| crystal | space group | functional | volume per atom [Å³/atom] | lab value |
|---|---|---|---|---|
| NaReO4 | I4_1/amd | optB86b-vdW | 15.5 | - |
| MgMnSnSe4 | Imma | r²SCAN | 24.6 | - |
| K2LiCuTe2 | P-4m2 | r2SCAN+rVV10 | 27.6 | - |
| C4H10O3Se3 | P1 | r2SCAN+D3 | 12.0 | - |
| Pr2MgGe2 | P4/mbm | PBE | 25.2 | volume 24.42 Å³/atom (diffraction) |
| Na3Mn2O5 | P-1 | r²SCAN | 10.3 | - |
| VSbO5 | C2/c | r²SCAN | 14.4 | - |
| LiMoF4 | P-1 | PBE | 12.1 | - |
| BeV2O6 | I4/mmm | r²SCAN | 22.7 | - |
| SiOS | P2_12_12_1 | r²SCAN | 17.8 | - |
| BeCN2H(NH2) | Cc | PBE | 12.4 | - |
| Ba2YbNbO6 | Fm-3m | r²SCAN | 14.8 | - |